According to HSE06, MgZnB4C4 (P2/m, monoclinic) has a volume of 9.2 Å^3/atom.
At the r2SCAN level, TiO2 (titanium dioxide) (C2, monoclinic) shows a volume of 14.5 Å^3/atom. Experiment gives TiO2 (P42/mnm) a volume of 10.41 Å³/atom (diffraction).
At the r2SCAN+U level, the lithium nickel iron oxide Li5Ni2Fe2O10 (C2, monoclinic) shows a volume of 8.8 Å^3/atom.
According to r2SCAN+rVV10, the silver indium iodide AgInI2 (I4/mcm, tetragonal) has a volume of 32.5 Å^3/atom.
At the r2SCAN+rVV10 level, UO2F2 (R-3m) shows a volume of 15.3 Å^3/atom. Experiment gives it a volume of 16.03 Å³/atom (diffraction).
According to r2SCAN, NiB7P9 (P3m1, trigonal) has a volume of 12.2 Å^3/atom.
According to r2SCAN+rVV10, GeTe2 (germanium ditelluride) (P4_2/nmc, tetragonal) has a volume of 32.2 Å^3/atom.
At the r2SCAN level, the cobalt phosphide Co9P (C2/m, monoclinic) shows a volume of 10.8 Å^3/atom.
According to PBE, Mg3SbO6 (R3, rhombohedral) has a volume of 11.2 Å^3/atom.
At the PBE level, B2 ScCu (Pm-3m, cubic) shows a volume of 17.3 Å^3/atom. Measurements on ScCu (Pm-3m) find a volume of 17.26 Å³/atom (diffraction).
According to r2SCAN, LiTiOF3 (Pna2_1, orthorhombic) has a volume of 10.6 Å^3/atom.
According to r2SCAN, cubic Laves phase SrPd2 (Fd-3m) has a volume of 20.2 Å^3/atom. In the lab, SrPd2 (Fd-3m) shows a volume of 19.97 Å³/atom (diffraction).
At the r2SCAN level, the zirconium tin antimonide Zr5Sn3Sb (P6_3/mcm, hexagonal) shows a volume of 22.4 Å^3/atom.
According to r2SCAN+rVV10, HfAsTe (Immm, orthorhombic) has a volume of 22.2 Å^3/atom.
According to r2SCAN+D4, Al2Si3O8(OH)2·H2O (P1, triclinic) (ISPIN = 1) has a volume of 10.0 Å^3/atom.
At the r2SCAN level, the thallium copper manganese selenide TlCuMn3Se4 (Cmme, orthorhombic) shows a volume of 26.1 Å^3/atom.
According to r2SCAN+rVV10, InTeF7 (P-1, triclinic) has a volume of 16.6 Å^3/atom.
At the r2SCAN level, the magnesium cobalt boride MgCo3B2 (P6_222, hexagonal) (ISPIN = 1) shows a volume of 9.6 Å^3/atom.
According to r2SCAN+U, TiF3 (titanium trifluoride) (I4_1/a, tetragonal) has a volume of 18.9 Å^3/atom. Experimentally, TiF3 (R-3c) has a volume of 14.53 Å³/atom (diffraction).
At the r2SCAN+U level, TlNiPO4 (Pna2_1, orthorhombic) shows a volume of 14.5 Å^3/atom.
At the r2SCAN+U level, the cobalt niobium fluoride CoNbF6 (P-1, triclinic) shows a volume of 13.8 Å^3/atom.
At the r2SCAN+rVV10 level, TeSe2 (Pbca, orthorhombic) (ISPIN = 1) shows a volume of 31.1 Å^3/atom.
At the PBE level, PbSe (lead selenide) (I4/m, tetragonal) shows a volume of 39.2 Å^3/atom. Experimentally, PbSe (Fm-3m) has a volume of 28.45 Å³/atom (120 K, diffraction).
According to r2SCAN, VC (P63/mmc) has a volume of 9.0 Å^3/atom. In experiments on VC (Fm-3m), the volume is 9.14 Å³/atom (diffraction).